Computed values

- Zn<sub>6</sub>S<sub>5</sub>Se [P-4m2, tetragonal]: LDA formation energy -0.90 eV/atom
- Sn3CGe2 [P3m1], (11-20) surface, 4.1 Å film: PBEsol electron affinity χ 4.13 eV
- BiNa, (110) film, approx. thickness: 12 Å, orientation: {100} (parent cubic basis), substitution: Li for outermost Na: RPBE (remark: doubtful) average DOS within approximately ±0.2 eV of the Fermi level 0.580 states/eV per atom
- AlGa<sub>2</sub>PAs<sub>2</sub> [P3m1, trigonal], Sn at the As position (SnAs) (next to 4 Ga), 1 of 8 replaced: AM05 (remark: doubtful: the moment doesn't fit the electron count, so bands are partly filled on this k-mesh) total spin magnetic moment of the cell 0.547 μB, max. atomic spin moment m<sub>s</sub> 0.166 μB
- TaSnS2Se2 [Pm]: rev-vdW-DF2 K<sub>0</sub> 31 GPa
- ZnMgO<sub>2</sub> [R-3m, rhombohedral], Ni at the Zn position (NiZn), 1 of 7 replaced: LDA a 2.968 Å, cell length c 14.39 Å, avg. dopant–NN distance (6 neighbors) 2.089 Å, per-atom volume change ΔV/V<sub>0</sub> -0.703 %
- MgMn6Sn5Ge [P6mm]: r²SCAN formation energy -0.04 eV/atom
- Ga<sub>3</sub>Te<sub>2</sub>Se [C2/m, monoclinic], Fe at the Ga position (FeGa) (next to 1 Ga, 2 Se and 1 Te), 1 of 18 replaced: MACE-MPA-0+D3(BJ) (machine-learned potential) energy of substitution 1.50 eV
- SnSi3 [R3m], (11-20) surface, 8.1 Å film, hydrogen-capped: PBE electron affinity χ 3.52 eV
- ZrSi3O8 [Fmm2]: rigid-ion Morse (force field) mean atomic volume 21.2 Å^3/atom
- BP [Fm-3m]: GFN1-xTB (tight binding) mean atomic volume 10.6 Å^3/atom; vs observed: BP (F-43m): volume 11.77 Å³/atom (diffraction)
- Ru<sub>4</sub>LaP<sub>12</sub> [Im-3, cubic]: SCAN average DOS within approximately ±0.4 eV of the Fermi level 0.215 states/eV per atom